Computed values

Within r2SCAN, AgBi₃S₆ in P1̄ (-0.8% [010] uniaxial strain) is found to have a maximum first-shell bond length around sulfur of 3.044 Å and a mean strain normal to the load axis of 0.403 %. Ga3AlN4 in Pm was studied in MACE-MPA-0 (machine-learned potential), where its atomic volume equals 11.4 Å^3/atom. SnC2N2S2 in P-1 was studied in HISS, where its calculated band gap equals 3.48 eV. When it is measured, the optical gap is 3.37 eV (powder, diffuse reflectance). Cl₅H₂In in P1 was studied in MACE-MPA-0+D3(BJ) (machine-learned potential), where its wavenumber of the lowest-lying optical phonon at the Brillouin zone centre (negative if imaginary) equals 40.19 cm^-1. Within PET-OMAD-S (machine-learned potential), CN₂TaTi₂ in Imm2 (remark: without LO-TO splitting) is found to have an ω_max(Γ) of 710 cm^-1. Na₂SiTe₄Zn in I4̄ was studied in PET-OMat-S (machine-learned potential), where its bulk modulus B0 equals 22 GPa. Within rev-vdW-DF2, RbCsAg2Au2P2 in C2 is found to have an atomic volume of 32.6 Å^3/atom. Within r2SCAN, AlN₄Sc₃ in I4/mmm (under an applied pressure of 5 GPa) is found to have an a-axis length of 4.406 Å, a unit-cell parameter c of 8.688 Å, a density of 4.290 g/cc, an average nearest-neighbor distance of 2.137 Å, a distance from nitrogen to the closest atom in its first coordination shell of 2.069 Å and a maximum first-shell bond length around nitrogen of 2.275 Å. SnI3 in C2/m was studied in r²SCAN+D3(BJ), where its density equals 4.251 g/cc, its average nearest-neighbor distance equals 2.691 Å, its a-axis length equals 7.446 Å, its b-axis length equals 12.90 Å, its unit-cell parameter c equals 8.463 Å and its angle β between the conventional lattice vectors a and c equals 106.3 deg. Within PBEsol, Y6AlCr2N3 in C2/m (remark: not the ground state) is found to have an atomic volume of 19.3 Å^3/atom. HgLi₂MgSb₂ in P4̄m2 was studied in r2SCAN, where its calculated band gap equals 0.49 eV. YZr₂ in R3̄m was studied in rSCAN, where its atomic volume equals 26.1 Å^3/atom. Within r2SCAN, AlAs₅Ga₂Tl₂ in R3m (at the lattice parameters of Tl₂Ga₂AlSb₅) is found to have a D(E) averaged from about 0.2 eV below to about 0.2 eV above EF of 0.062 states/eV per atom. Ba₃OS₄Ti in R3m was studied in MACE-MPA-0 (machine-learned potential), where its bulk modulus B0 equals 45 GPa. Within PBEsol, Rb2PdH6 in Fm-3m is found to have a calculated band gap of 3.41 eV. SSeTe₂Ti₂ in P3m1 was studied in LDA, where its D(E) averaged from about 0.2 eV below to about 0.2 eV above EF equals 0.464 states/eV per atom.